## BiTe in Fm-3m
DFT (LDA) results
volume: 32.2 Å³ per atom
experiment: volume 33.85 Å³/atom (diffraction)

## SrMgS2O8 in R-3, (0001) in-plane biaxial strain of +3%
vdW-DF3-opt1 results
volume: 11.9 Å³ per atom

## CdZn2S2Se in C222
HISS results
volume: 20.1 Å³ per atom

## Na2GeMoN4 in I-4
MACE-MPA-0 (machine-learned potential) results
volume: 14.9 Å³ per atom

## cadmium diarsenide in I4122, (001) in-plane biaxial strain of -3%
PET-MAD-S 1.6 (machine-learned potential) results
volume: 24.6 Å³ per atom

## magnesium hafnium nitride (MgHfN2) in I41/amd, uniaxial [100] strain of +3.6%
DFT-PBEsol results
volume: 11.3 Å³ per atom

## calcium copper phosphide (CaCu2P2) in P-3m1
DFT-PBEsol results
volume: 16.8 Å³ per atom

## Mg2Hg2S2SeTe in Cm
PBEsol+D3(BJ) results
volume: 26.5 Å³ per atom